Simulation summary

r2SCAN run on SnPbSSe (P3m1, No. 156) finished: calculated lowest direct bandgap = 0.861 eV
PW91 run on wurtzite InP (P6_3mc, No. 186) finished: calculated lowest direct bandgap = 0.472 eV; vs experimental value: InP (P63mc): band gap = 1.42 eV (nanostructure, 300 K, photoluminescence)
HSE06 run on Sb4S3Se3, sheet, -1% biaxial strain in its plane finished: calculated lowest direct bandgap = 1.819 eV
PBEsol run on ScGaN2 (R-3m) finished: calculated lowest direct bandgap = 2.826 eV
PBEsol run on alpha-quartz SiO2 (P3221), -2.4% biaxial strain in the (0001) plane finished: calculated lowest direct bandgap = 6.008 eV; vs experimental value: unstrained SiO2 (P42/mnm): optical gap = 8.75 eV (single crystal, 290 K, optical absorption threshold)
HSE06@PBE run on NaLiBa2As2 (P-62m, No. 189), (10-10) in-plane biaxial strain of +1.5% finished: calculated lowest direct bandgap = 1.440 eV
r2SCAN0 run on ScCu2GaO4 (P-3m1, No. 164) finished: calculated lowest direct bandgap = 4.757 eV
HSE06 run on CdZnSe2 (P3m1, No. 156) finished: calculated lowest direct bandgap = 1.730 eV; vs experimental value: CdZnSe2 (alloy, F-43m): band gap = 2.1 eV (experimental value quoted from Adachi's 2009 compilation)
LDA run on Ga2TeSe (P-3m1, No. 164), (0001) in-plane biaxial strain of +1% (remark: doubtful: the gap is so narrow that the bands may be crossed or inverted) finished: calculated lowest direct bandgap = 0.090 eV; vs experimental value: GaTe0.5Se0.5 (alloy, monoclinic, C2/m): band gap = 1.8 eV (nanostructure, photoluminescence)
PBEsol run on In2PI (P-6m2, No. 187), at 1 GPa finished: calculated lowest direct bandgap = 0.220 eV
HSE06 run on SnGe2SeTe2 (P3m1, No. 156) finished: calculated lowest direct bandgap = 0.767 eV
rev-vdW-DF2 run on Se (P3_221, No. 154) finished: calculated lowest direct bandgap = 0.887 eV; vs experimental value: Se (β, P21/c): band gap = 1.74 eV